Computed values

Q: What does DFT-PBE give for As3Sb5 in R3m?
A: The volume is 28.5 Å³ per atom.

Q: What does r2SCAN+D3(BJ) give for Se6TiZr2 in C2/m?
A: The volume is 24.3 Å³ per atom.

Task: estimate the DFT-PBE result for Ba2N in R-3m.
Answer: volume 35.5 Å³ per atom
In experiments on Ba2N (R-3m), the volume is 35.03 Å³/atom (293 K, diffraction).

Q: What does DFT-PBE give for ordered RuSbTe0.5S0.5 in P2_1?
A: The volume is 20.8 Å³ per atom.